Task: estimate the PBEsol result for GeO<sub>2</sub> (I4<sub>1</sub>/amd) (cell parameters taken from TiO<sub>2</sub>).
Answer: minimum optical phonon frequency ω<sub>min</sub> at the Γ point (imaginary modes negative) 170.3 cm^-1 and ⟨ε<sub>∞</sub>⟩ 4.434
Measurements on unstrained GeO2 (P42/mnm) find an electronic permittivity of 4.4 (along c).

Task: estimate the PBEsol result for KLiTe (P4/nmm) (+1.5% biaxial strain parallel to (001)).
Answer: minimum optical phonon frequency ω<sub>min</sub> at the Γ point (imaginary modes negative) 68.89 cm^-1, ⟨ε<sub>∞</sub>⟩ 4.578, direction-averaged n(0) 2.140 and refractive index difference n<sub>e</sub> − n<sub>o</sub> -0.089

Q: What does Stillinger-Weber (force field) give for CdZnS2 (R3m) (-1.5% biaxial strain in the (10-10) plane)?
A: The minimum optical phonon frequency ω<sub>min</sub> at the Γ point (imaginary modes negative) is 106.7 cm^-1.

Task: estimate the PET-MAD-S 1.6 (machine-learned potential) result for WC-type VN (P-6m2).
Answer: minimum optical phonon frequency ω<sub>min</sub> at the Γ point (imaginary modes negative) 576.1 cm^-1

Q: What does PET-OMat-S (machine-learned potential) give for Bi<sub>2</sub>RuAlO<sub>6</sub> (P4/mmm)?
A: The minimum optical phonon frequency ω<sub>min</sub> at the Γ point (imaginary modes negative) is -187.5 cm^-1.

Q: What does MACE-MPA-0 (machine-learned potential) give for B2NP (R3m)?
A: The minimum optical phonon frequency ω<sub>min</sub> at the Γ point (imaginary modes negative) is 285.7 cm^-1.

Task: estimate the PET-MAD-S 1.6 (machine-learned potential) result for Cd<sub>3</sub>PAs (Cmme).
Answer: minimum optical phonon frequency ω<sub>min</sub> at the Γ point (imaginary modes negative) -59.15 cm^-1

Q: What does optB88-vdW give for hexagonal graphite (C) (+0.5% biaxial strain parallel to (0001))?
A: The minimum optical phonon frequency ω<sub>min</sub> at the Γ point (imaginary modes negative) is 51.97 cm^-1.

Q: What does MACE-MPA-0 (machine-learned potential) give for NbZrSnO6 (P3m1)?
A: The minimum optical phonon frequency ω<sub>min</sub> at the Γ point (imaginary modes negative) is 74.32 cm^-1.

Task: estimate the PBE+D3(BJ) result for CdI2-type HfS<sub>2</sub> (+2.25% shear deformation between [1-100] and [11-20]).
Answer: minimum optical phonon frequency ω<sub>min</sub> at the Γ point (imaginary modes negative) 148.8 cm^-1

Q: What does PET-MAD-S 1.6 (machine-learned potential) give for Y<sub>2</sub>Sc<sub>5</sub>AlN<sub>8</sub> (P4/mmm)?
A: The minimum optical phonon frequency ω<sub>min</sub> at the Γ point (imaginary modes negative) is -256.5 cm^-1.

Q: What does PBE give for TiCrCN (P4/mmm) (remark: not the ground state)?
A: The minimum optical phonon frequency ω<sub>min</sub> at the Γ point (imaginary modes negative) is 172.5 cm^-1.